DFT results

rhombohedral CsErS2 (R-3m, #166) | hybrid DFT (HSE06) | total magnetic moment per atom: 0.8 Bohr magnetons per atom
rhombohedral MgHf2C (R-3m, #166) | hybrid DFT (HSE06) | DOS within ~0.4 eV of EF: 0.342 states/eV per atom
tetragonal V2Fe (I4/mmm, #139) | v2-sregTM | total magnetic moment per atom: 0.1 Bohr magnetons per atom
tetragonal TaTiCo6 (I4mm, #107), superlattice with 1/1 periodicity | EAM (force field) | elastic-constant Debye temperature TD: 376.7 K
cubic CdAlPd2 (Fm-3m, #225) | hybrid DFT (HSE06) | formation enthalpy: -0.8 eV/atom
trigonal Ir3Si2 (P-3m1, #164) | DFT (r2SCAN) | a: 3.985 Å | length of lattice vector c: 5.154 Å | crystallographic density Dx: 14.82 g/cm3 | mean nearest-neighbour distance: 2.415 Å | average nearest-neighbor distance around Si (CN = 8): 2.488 Å; vs measured: Ir3Si2 (hexagonal, P63/mmc): density 15.22 g/cm³
tetragonal NiPtSi (P4/nmm, #129) | N12-SX | calculated band gap Eg: 0.0 eV; vs measured: NiPtSi (P-62m): band gap 0 eV (metallic, no gap)
tetragonal Fe3Pt4Ni (I4/mmm, #139) | DFT-PBEsol | GH: 107.4 GPa | modulus of elasticity (Hill average): 279.8 GPa | elastic modulus C11: 335.6 GPa | elastic modulus C12: 199.6 GPa | elastic modulus C13: 180.2 GPa | elastic modulus C33: 330.2 GPa
Ta6RhSb (P-4m2), 2 + 2 superlattice | r²SCAN+SOC (remark: doubtful: it includes the strain energy of another functional's geometry) | formation enthalpy: -0.2 eV/atom
LaYFe2C4 (P1), 1 + 1 superlattice | DFT-PBEsol (remark: doubtful) | crystallographic density Dx: 6.428 g/cm3 | mean nearest-neighbour distance: 1.845 Å | a: 3.720 Å | unit cell dimension b: 3.757 Å | length of lattice vector c: 7.300 Å | average nearest-neighbor distance around Y (CN = 14): 2.805 Å
Fe2Pd4CuAg (P4/mmm), 1 + 1 superlattice | DFT (LDA) | DOS within ~0.4 eV of EF: 0.757 states/eV per atom | spin polarisation of the electronic states near the Fermi level: -42.09 % | highest spin moment of any atom: 2.892 μB
Rh4Co2Al3Pt3 (Cmmm), 1 + 1 superlattice | SevenNet-l3i5 (machine-learned potential) | mean atomic volume: 14 Å3/atom
hexagonal ZrTiTe2 (P-6m2, #187), superlattice with 2/2 periodicity | DFT (r2SCAN) | mean atomic volume: 23 Å3/atom
NiSnN2 (I-42d) | BEEF-vdW | R(589 nm): 47.18 % | refractive index n (λ = 589 nm): 1.791 | k at 589 nm: 2.403 | refractive index n (λ = 193 nm): 1.500 | k at 193 nm: 1.290
monoclinic In3GaSe2S2 (Pm, #6) | PBEsol+D3(BJ) | effective mass of electrons: 0.22 m_0
monoclinic Ir3PtCoNi (Pm, #6), superlattice with 1/1 periodicity | hybrid DFT (HSE06) (remark: doubtful: it includes the strain energy of another functional's geometry) | formation enthalpy: 0.0 eV/atom
hexagonal PdPtNi6 (P-6m2, #187), superlattice with 1/1 periodicity | DFT-PBEsol | mean atomic volume: 12 Å3/atom
tetragonal CaPbP2 (I-42d, #122) | DFT-PBEsol (remark: doubtful: it relaxed to a cell whose proportions differ from the given one's by over 8%) | effective mass of electrons: 0.62 m_0
monoclinic Pb2CdSnSe2S2 (P2/m, #10), superlattice with 2/2 periodicity | MACE-MPA-0 (machine-learned potential) | incompressibility: 49 GPa
Ca2Al4SnGe (Cmmm) | PET-OMAD-S (machine-learned potential) | elastic-constant Debye temperature TD: 363.6 K
orthorhombic HfZrZnN (Amm2, #38), superlattice with 1/1 periodicity | DFT-PBEsol | formation enthalpy: -1.1 eV/atom
orthorhombic Fe3Co (Pmmn, #59) | hybrid DFT (HSE06) (remark: doubtful: it relaxed to a cell whose proportions differ from the given one's by over 8%) | mean atomic volume: 12 Å3/atom
RhAl4 (I4/m) | DFT (r2SCAN) (remark: doubtful: the average over energy may be far from the value at the Fermi level itself, and can even change the other way) | DOS within ~0.4 eV of EF: 0.356 states/eV per atom
D03 Fe3Ga | hybrid DFT (HSE06) (remark: doubtful: the cells may be in different spin or electronic states, so their differences needn't come from the stated change) | DOS within ~0.4 eV of EF: 0.491 states/eV per atom | spin polarisation of the electronic states near the Fermi level: -54.94 % | highest spin moment of any atom: 3.054 μB; vs measured: ordered moment 2.18 μB (for Fe, 298 K, site D)